{"compound": "MgZnTe2", "space_group": "No. 160", "method": "DFT-LDA", "remark": "without LO-TO splitting", "highest optical phonon frequency at Γ [cm⁻¹]": 273}
{"compound": "SnCSi2O8", "space_group": "No. 5", "system": "ε_biax = +3% in the (010) plane", "method": "CHGNet 0.3.0 (machine-learned potential)", "atomic volume [A^3/atom]": 13.5}
{"compound": "GePbCSn", "space_group": "No. 115", "system": "ε_biax = -2.4% in the (001) plane", "method": "GGA-PBE", "half-trace of the in-plane stress tensor (compression negative) [GPa]": -1.969}
{"compound": "SnPbSTe", "space_group": "No. 160", "method": "DFT-LDA", "formation energy from the elements [eV/atom]": -0.18}
{"compound": "BaMnSb2", "space_group": "No. 139", "system": "ε_biax = -1.2% in the (001) plane", "method": "GGA-PBE", "remark": "not the ground state", "magnetic moment per atom [μB per atom]": 1.06}
{"compound": "SnGe3Se4", "space_group": "No. 6", "method": "DFT-LDA", "theoretical energy band gap [eV]": 0.52}
{"compound": "GeSiO4", "space_group": "No. 5", "system": "-4.5% [001] uniaxial strain, lateral dimensions fixed", "method": "GGA-PBE", "mean nearest-neighbour (NN) spacing [angstrom]": 1.650, "minimum first-shell distance around O [angstrom]": 1.609, "distance from O to its farthest first-shell neighbor [angstrom]": 1.749}
{"compound": "Cr3P", "space_group": "No. 121", "method": "PET-OMat-S (machine-learned potential)", "C44 [GPa]": 106.6}
{"compound": "Cd2HgTe3", "space_group": "No. 156", "method": "r2SCAN meta-GGA", "Voigt–Reuss–Hill shear modulus [GPa]": 14.00, "E_VRH [GPa]": 37.63, "C11 [GPa]": 63.06, "C12 [GPa]": 31.02, "C13 [GPa]": 26.86}
{"compound": "Sn4S2SeTe", "space_group": "No. 25", "method": "HSE06@PBE", "remark": "doubtful: the step to a band edge, which was taken from another method's bands, may not hold here", "theoretical energy band gap [eV]": 0.52}
{"compound": "Ca2ScSbO6", "space_group": "No. 87", "method": "GGA-PBEsol", "theoretical energy band gap [eV]": 3.81}
{"compound": "Mo2SSe3", "system": "two-dimensional structure, biaxial in-plane strain ε = +1.5%", "method": "r2SCAN meta-GGA", "remark": "doubtful", "conduction band minimum below the vacuum level [eV]": 4.50}
{"compound": "BiSbS3", "system": "two-dimensional structure, at the lattice parameters of BiSbSe3", "method": "revPBE", "theoretical min. direct gap [eV]": 1.205}
{"compound": "tetragonal PbTiO3", "system": "ε_biax = -1% in the (001) plane", "method": "PET-MAD-S 1.6 (machine-learned potential)", "atomic volume [A^3/atom]": 13.2, "measured": "unstrained PbTiO3 (P4mm): volume = 12.68 Å³/atom (298 K, diffraction)"}
{"compound": "SnSi5C6", "space_group": "No. 156", "system": "ε_biax = -2.4% in the (10-10) plane", "method": "GFN1-xTB (tight binding)", "harmonic average of the effective mass of holes over crystal directions [m_e]": 1.207, "E(ε) − E(0) [meV per atom]": 18.86, "half-trace of the in-plane stress tensor (compression negative) [GPa]": -11.17}
{"compound": "Ca3GeAs", "space_group": "No. 221", "method": "GGA-PBEsol", "average DOS within approximately ±0.2 eV of the Fermi level [states/eV per atom]": 0.924}
{"compound": "Cd5ZnS3Se3", "space_group": "No. 156", "method": "PBE+D4", "average electron effective mass [m_e]": 0.09}
{"compound": "GeSc2SeTe3", "space_group": "Imm2", "system": "+4.5% biaxial strain in the (100) plane", "method": "GGA-PBE", "unit-cell edge length a [angstrom]": 5.750, "cell length b [angstrom]": 6.153, "length of lattice vector c [angstrom]": 12.02, "crystallographic density D_x [g/cc]": 4.876, "mean nearest-neighbour (NN) spacing [angstrom]": 2.768, "minimum first-shell distance around Se [angstrom]": 2.539}
{"compound": "NiAs-type AlP", "space_group": "No. 194", "system": "ε_biax = +0.5% in the (0001) plane", "method": "GGA-PBEsol", "out-of-plane strain ε_⊥ for the (0001) orientation [%]": -0.292}
{"compound": "CaCu5-type SrCu5", "space_group": "P6/mmm", "system": "-1% biaxial strain in the (0001) plane", "method": "GGA-PBEsol", "remark": "without LO-TO splitting", "highest optical phonon frequency at Γ [cm⁻¹]": 255}
{"compound": "K3TaO8", "space_group": "I-42m", "method": "r2SCAN+D3(BJ)-ATM", "theoretical energy band gap [eV]": 3.98}
{"compound": "rocksalt CaS", "system": "ε_biax = +2.4% in the (111) plane", "method": "GGA-PBE", "lowest Γ-point phonon frequency excluding acoustic modes (imaginary reported as negative) [cm⁻¹]": 197.1, "direction-averaged optical dielectric constant": 4.937, "long-wavelength index of refraction (isotropic average)": 2.222, "optical anisotropy Δn (n_e − n_o)": -0.016}
{"compound": "Li4ZrS3O", "space_group": "Cmc21", "system": "+0.8% uniaxial strain along [100]", "method": "PET-MAD-S 1.6 (machine-learned potential)", "atomic volume [A^3/atom]": 17.6}
{"compound": "Li2SnWO6", "space_group": "No. 146", "method": "PET-OMat-S (machine-learned potential)", "Voigt–Reuss–Hill shear modulus [GPa]": 88.28, "E_VRH [GPa]": 215.9, "C11 [GPa]": 233.7, "C12 [GPa]": 52.54, "C13 [GPa]": 88.67, "C33 [GPa]": 246.2}
{"compound": "Li4AgI5", "space_group": "I4/mmm", "method": "GGA-PBE", "crystallographic density D_x [g/cc]": 4.591, "mean nearest-neighbour (NN) spacing [angstrom]": 3.001, "unit-cell edge length a [angstrom]": 4.284, "length of lattice vector c [angstrom]": 30.36, "average distance from the I site to its 6 nearest neighbors [angstrom]": 3.031}
{"compound": "HfWCGe", "space_group": "R3m", "method": "GGA-PBEsol", "crystallographic density D_x [g/cc]": 12.94, "mean nearest-neighbour (NN) spacing [angstrom]": 2.294, "unit-cell edge length a [angstrom]": 3.214, "length of lattice vector c [angstrom]": 19.24, "average distance from the Ge site to its 6 nearest neighbors [angstrom]": 2.772}
{"compound": "MnFe", "space_group": "No. 123", "method": "GGA-PBE", "remark": "doubtful", "average DOS within approximately ±0.2 eV of the Fermi level [states/eV per atom]": 1.452, "average Fermi velocity [10⁵ m/s]": 3.309}
{"compound": "IrRhCo2", "space_group": "No. 166", "system": "under +1.5% shear between [0001] and [1-100]", "method": "GGA-PBE", "theoretical energy band gap [eV]": 0.00}
{"compound": "SnBiSbTe4", "system": "sheet, +2% uniaxial strain in its plane, at right angles to a shortest lattice vector", "method": "HSE06@PBE", "conduction band minimum below the vacuum level [eV]": 4.35}
{"compound": "C3Si", "space_group": "No. 115", "method": "rSCAN", "atomic volume [A^3/atom]": 8.0}
{"compound": "Au", "space_group": "No. 225", "method": "GGA-PBEsol", "transverse acoustic velocity v_T in polycrystalline form [km s⁻¹]": 1.127, "Debye temperature derived from elastic moduli [K]": 148.4, "measured": "transverse speed of sound = 1.2 km/s (293 K, hard-drawn), Debye temperature = 165 K (fcc)"}
{"compound": "MnPtTe2", "space_group": "No. 51", "system": "uniaxial strain ∥ [100]: +1%", "method": "PET-OMat-S (machine-learned potential)", "E(ε) − E(0) [meV per atom]": 0.554, "uniaxial stress σ (positive in tension) [GPa]": 0.803}